crystal, space group, case, theory, remark, top zone-centre optical mode [cm-1], lab value
SnAgSb, No. 129, -, GGA-PBEsol, without LO-TO splitting, 114, -
Li2TaNbO6, Amm2, -, vdW-DF2, without LO-TO splitting, 841, -
Ag2SnGeBr6, R3, -4.5% uniaxial strain along [0001], HSE, without LO-TO splitting, 206, -
Ti2InC MAX phase, -, -0.75% uniaxial strain along [0001], GGA-PBEsol, without LO-TO splitting, 651, -
ScRh3B2, No. 191, on the lattice of YRh3B2, PET-MAD-S 1.6 (machine-learned potential), without LO-TO splitting, 590, -
GaAlN2, No. 160, +2% biaxial strain in the (10-10) plane, GGA-PBEsol, without LO-TO splitting, 746, -
Pb2Te3, No. 166, -, r2SCAN+rVV10, without LO-TO splitting, 117, -
Hf3Te2, I4/mmm, "+4.5% uniaxial strain along [100], other dimensions held", r2SCAN+D3(BJ), without LO-TO splitting, 178, -
B20 NiSi, P213, "-3% biaxial strain in the (001) plane, other dimensions held", r²SCAN, without LO-TO splitting, 440, "NiSi (Pnma): highest zone-centre phonon 398 cm⁻¹ (film, Raman scattering at room temperature)"
Heusler MnPd2In, -, -, MACE-MPA-0 (machine-learned potential), without LO-TO splitting, 157, -
SrAl2S2Se2, No. 66, -, GGA-PBEsol, without LO-TO splitting, 474, -
NaInRuH6, No. 149, -, LDA, without LO-TO splitting, 2006, -
HfNb4, No. 166, -, r²SCAN, without LO-TO splitting, 174, -
Cs2RbTlF4, No. 10, -, HSE12s, without LO-TO splitting, 232, -
La3Te2S, No. 164, -, HISS, without LO-TO splitting, 255, -
CaPdCuP2, No. 119, -, PET-OMat-S (machine-learned potential), without LO-TO splitting, 411, -
ZnGePAs, R3m, -, GGA-PBEsol, without LO-TO splitting, 367, -
Ru2CuPtO8, Immm, -, HSE, without LO-TO splitting, 813, -
SnSe2, No. 166, -, rVV10, without LO-TO splitting, 222, -
Ba2ZnO2Cl2, No. 12, -, r²SCAN, without LO-TO splitting, 713, -
Sn2PtS4Se2, P3m1, on the lattice of Ti2PtS4Se2, r2SCAN+D3(BJ), without LO-TO splitting, 389, -
Cd2Al2O5, Ima2, on the lattice of Ca2Al2O5, r2SCAN+D3(BJ), without LO-TO splitting, 795, -
Nb2WAlC2, No. 186, -, GGA-PBEsol, without LO-TO splitting, 696, -
CsGaSe2, C2, -, r²SCAN, without LO-TO splitting, 292, -
MoWO5, No. 38, -, GGA-PBEsol, without LO-TO splitting, 764, -
Mo6PtAg, No. 200, -, PET-OMAD-S (machine-learned potential), without LO-TO splitting, 231, -
SbTeS, C2/m, on the lattice of BiTeS, PET-OMAD-S (machine-learned potential), without LO-TO splitting, 288, -
cubic BaNbO3, -, -, AM05, without LO-TO splitting, 524, -
PtRuNi2Si2, No. 99, -, GGA-PBEsol, without LO-TO splitting, 438, -
Mg2Zn2S3Te, No. 38, -, r²SCAN, without LO-TO splitting, 386, -
HfPdGa, No. 187, -, PET-OMat-S (machine-learned potential), without LO-TO splitting, 219, -
MgTiSe3, R-3, on the lattice of MgSiSe3, r²SCAN, without LO-TO splitting, 320, -